DFT results

Calculations on CrCuTe4 (P2/m) (+1.5% biaxial strain in the (100) plane) with r2SCAN+rVV10 yield a magnetic moment per atom of 0.5 μB per atom.
Calculations on HfNb3Ru2 (P4/mmm) with GGA-PBEsol yield an a of 3.147 Å, a c lattice constant of 10.14 Å, a volumetric mass density of 10.90 g/cm³, a mean nearest-neighbour (NN) spacing of 2.761 Å, a mean Hf–neighbor distance (8 nearest neighbors) of 2.937 Å and a mean Nb–neighbor distance (8 nearest neighbors) of 2.797 Å.
Calculations on Ti3WRu4 (P4/mmm) with HISS yield a computed band gap E_g of 0.0 eV.
Calculations on CaY2GeO6 (R-3) with PET-OMat-S (machine-learned potential) yield a lowest optical phonon frequency at Γ (imaginary shown as negative) of 154.6 cm^-1.
With r2SCAN+D3(BJ), we obtain for Mg2HgZnTe4 (Pmm2) (remark: doubtful: it includes the strain energy of another functional's geometry) a formation enthalpy of -0.7 eV/atom.
With BEEF-vdW, we obtain for NiPtAg2O4 (P2/m) (remark: without LO-TO splitting) a maximum zone-center phonon frequency (no LO-TO splitting) of 600 cm^-1.
Calculations on Hg4Se2STe (Pm) with HISS yield a mean atomic volume of 29 Å3/atom.
Calculations on MgHgO2 (R-3m) (uniaxial [0001] strain of +1.2%) with DD-RSH-CAM yield a computed minimum direct band gap of 4.523 eV.
With HSE06 hybrid DFT, we obtain for Si6GeC5 (P31m) (+1.5% [1-100]/[0001] shear strain) a lowest optical phonon frequency at Γ (imaginary shown as negative) of 189.0 cm^-1.
Calculations on TiRhCo4 (F-43m) with MACE-MPA-0 (machine-learned potential) (remark: without LO-TO splitting) yield a maximum zone-center phonon frequency (no LO-TO splitting) of 299 cm^-1.
With rMS-RPBEl, we obtain for MgZrNi4 (F-43m) a mean atomic volume of 13 Å3/atom.
With GGA-PBEsol, we obtain for FeIrSi8 (Cmmm) a Debye temperature Θ_D from the average sound velocity of 483.6 K.
Calculations on Ti2NbSb (Ama2) with r2SCAN meta-GGA yield a formation enthalpy of -0.4 eV/atom.
With PET-OMat-S (machine-learned potential), we obtain for Ti2NiAg (P4mm) a mean atomic volume of 15 Å3/atom.
Calculations on Sr3MgIn2 (P4/mmm) with HSE06 hybrid DFT yield a mean atomic volume of 35 Å3/atom.
With PET-OMAD-S (machine-learned potential), we obtain for TaNbCu3Ti3 (P4mm) a single-crystal elastic constant C44 of 61.40 GPa and a VRH Poisson's ratio of 0.403.
Calculations on Al4BP5 (R3m) with rev-vdW-DF2 yield a mean atomic volume of 19 Å3/atom.
With MACE-MPA-0 (machine-learned potential), we obtain for Ag2ZnSn (I-4m2) a bulk modulus B_0 of 62 GPa.
Calculations on HfSnS4 (Pnc2) with GGA-PBEsol yield a bulk modulus B_0 of 81 GPa.
Calculations on IrAlS (Pmn21) with GGA-PBEsol yield a formation enthalpy of -0.6 eV/atom.
With WC, we obtain for CaHgSe2 (R-3m) an electron effective mass m* of 0.08 m0.
With HSE06 hybrid DFT, we obtain for Cu4SnSiS6 (Cm) a formation enthalpy of -0.5 eV/atom.
With GGA-PBEsol, we obtain for KAlS3 (Cmc21) (keeping the KTlS3 lattice) (remark: doubtful) an ε_∞ (isotropic average) of 7.390 and an isotropically averaged refractive index n(λ → ∞) of 2.719.
Calculations on Li2SrSnTe2Se2 (Fmm2) with TM yield a formation enthalpy of -1.0 eV/atom.
With PET-MAD-S 1.6+D3(BJ) (machine-learned potential), we obtain for Cd2Hg3Te5 (R3m) a lowest optical phonon frequency at Γ (imaginary shown as negative) of 10.62 cm^-1, an average lattice thermal conductivity at 300 K of 0.918 W/mK, a lattice thermal conductivity κ_⊥ (normal to c) at 300 K of 0.964 W/mK and a Tr(κ_L)/3 at 300 K with zero isotopic mass variance of 0.921 W/mK. When Hg0.6Cd0.4Te (alloy, F-43m) is measured, the thermal conductivity is 0.924 W/(m K) (298 K, laser flash).
Calculations on AgAuSn4 (P4/mmm) with r2SCAN meta-GGA yield an average DOS within approximately ±0.2 eV of the Fermi level of 0.531 states/eV per atom, a direction-averaged Drude plasma frequency of 7.548 eV, an intraband plasma frequency ω_p (E ∥ ab) of 7.446 eV, an intraband plasma frequency ω_p (E ∥ c) of 7.748 eV, a ρ_0λ averaged over transport directions of 9.505 10⁻¹⁶ Ω m² and a basal-plane ρλ of 9.598 10⁻¹⁶ Ω m².
Calculations on Mg2ScPd3 (P4/mmm) with GGA-PBEsol yield a formation enthalpy of -0.8 eV/atom.
With r2SCAN+D3(BJ), we obtain for BiSbS2Br2 (P-1) a formation enthalpy of -0.7 eV/atom.
Calculations on Ta2NbIr (P4/mmm) with GGA-PBEsol yield a mean atomic volume of 17 Å3/atom.
Calculations on BiSb3S4Se2 (Cm) with r2SCAN+D3(BJ) yield a mean Se–neighbor distance (3 nearest neighbors) of 2.784 Å.
With MS2, we obtain for HfTi2B6 (P6/mmm) an average DOS within approximately ±0.2 eV of the Fermi level of 0.125 states/eV per atom.
With HSE06 hybrid DFT, we obtain for PdPtH6 (R-3) (remark: without LO-TO splitting) a maximum zone-center phonon frequency (no LO-TO splitting) of 2109 cm^-1.